Calculated properties

[HSE06] HoScO3 (Pnma) (remark: 4f levels left out): computed Eg = 6.39 eV [expt.: HoScO3 (Pnma): optical gap 5.95 eV (extrapolated as a direct gap, at an unstated temperature, by spectroscopic ellipsometry, on a film)]
[r2SCAN] Y2B3H (Cmcm): heat of formation = -0.61 eV atom⁻¹